Computed values

[DFT (PBEsol)] ZrLiNaF6 (P312, No. 149): isotropic shear modulus μ (Hill approximation) = 16.18 GPa, VRH-averaged elastic modulus E = 41.27 GPa, C11 = 62.98 GPa, C12 = 27.36 GPa, C13 = 18.15 GPa
[r2SCAN+SOC] Pt2IBr3 (P1, No. 1) (remark: doubtful: it includes the strain energy of another functional's geometry): E_form = -0.4 eV/atom
[hybrid DFT (HSE06)] rhombohedral potassium niobate, +2% isotropic strain within the (11-20) plane: theoretical band gap E_g = 3.8 eV
[r2SCAN-L] MoSi (P4/nmm, No. 129): V/N = 14 A^3/atom
[DFT (r2SCAN)] GaIn2P3 (Cmc21, No. 36) (remark: without LO-TO splitting): maximum zone-center phonon frequency (no LO-TO splitting) = 363 cm-1
[DFT (r2SCAN)] rock-salt yttrium nitride, +1.5% biaxial strain in (001), no Poisson relaxation (remark: without LO-TO splitting): maximum zone-center phonon frequency (no LO-TO splitting) = 217 cm-1
[DFT (r2SCAN)] Sr2Ba2AsSbI2 (P2/m, No. 10): electron effective mass = 0.42 m₀
[hybrid DFT (HSE06)] VRuPtPd (Pmmm): softest optical mode frequency at q = 0 (negative if unstable) = 36.80 cm-1
[optB88-vdW] LuYH4 (P4/mmm, No. 123), (1+1) SL: V/N = 11 A^3/atom
[vdW-DF-C09] MnCrNb2 (Fm-3m, No. 225) (remark: doubtful): mean Fermi speed = 4.035 10⁵ m/s
[hybrid DFT (HSE06)] Mg2SeTe (I-42d, No. 122), -1.2% isotropic strain within the (001) plane: theoretical minimum direct band gap = 3.282 eV
[OFR2] Ag2Ti (P4/nmm, No. 129): E_form = 0.0 eV/atom
[rev-vdW-DF2] WSTe (R3m), +1% biaxial strain in the (0001) plane: V/N = 22 A^3/atom
[DFT (r2SCAN)] SnZnAuCuSe4 (I-4, No. 82): crystal density = 6.448 g/cm³, nearest-neighbor distance averaged over all atoms = 2.469 Å, unit-cell edge length a = 5.809 Å, c-axis length = 11.61 Å, mean distance d_avg of the 4 nearest atoms from the Sn site = 2.594 Å
[DFT (LDA)] HfTaSe4 (P2/m, No. 10): average DOS within approximately ±0.4 eV of the Fermi level = 0.397 states/eV per atom
[DFT (r2SCAN)] HgBaF4 (P4/mmm, No. 123): electron effective mass = 0.54 m₀
[SCAN+rVV10] ilmenite-type nickel titanate, +4.5% axial strain in the [1-100] direction (remark: not the ground state): maximum local spin moment = 1.670 μ_B [expt.: unstrained NiTiO3 (R-3): ordered moment 2.25 μB (powder, for Ni, neutron diffraction)]
[rVV10] InCaSI (R3m, No. 160): highest Gamma-point phonon wavenumber of the calculated cell = 230.3 cm-1
[DFT (PBEsol)] Ga5As2Sb3 (Imm2, No. 44), cell parameters taken from Al5As2Sb3: theoretical band gap E_g = 0.0 eV
[PET-OMAD-S (machine-learned potential)] titanium monosilicide (TiSi) (P63/mmc, No. 194): V/N = 15 A^3/atom
[PET-OMat-S (machine-learned potential)] Al6Rh3NiNb2 (I4mm, No. 107): isotropic shear modulus μ (Hill approximation) = 76.15 GPa, VRH-averaged elastic modulus E = 197.8 GPa, highest Gamma-point phonon wavenumber of the calculated cell = 363.2 cm-1, mixing energy relative to NbNi2Al3 and NbRh2Al3 in the P4/mmm structure = 13.25 meV/atom, Poisson's ratio (Voigt–Reuss–Hill average) = 0.298, longitudinal wave velocity of the polycrystalline aggregate = 6.218 km/s
[N12] MgNiO2 (Pmmm): magnetic moment per atom = 0.0 Bohr magnetons per atom
[DFT (r2SCAN)] Hf2SrBaO6 (R3, No. 146): V/N = 15 A^3/atom
[PET-MAD-S 1.6 (machine-learned potential)] ScRbTeSe (P1, No. 1): bulk modulus = 36 GPa